First-principles data

In experiments on TlAsS2 (lorandite, P21/c), the band gap is 2.25 eV (single crystal, polarized optical spectroscopy). With HSE, we obtain for TlAsS2 [R-3] a computed energy band gap of 2.1 eV.

In experiments on the (111) surface of Pb (Fm-3m), the work function is 3.8 eV ((111) face, 78 K, constant-current STS of field emission resonances). Calculations on the (111) surface of Pb [Fm-3m] with r²SCAN+rVV10 yield a work function φ of 3.6 eV.

With r²SCAN, we obtain for strontium yttrium sulfide (SrYS2) [R-3m, No. 166] a computed energy band gap of 0.0 eV.

Calculations on Bi2OS2 [P4/nmm, No. 129] with r²SCAN yield an electronic contribution to the dielectric constant of 13.56.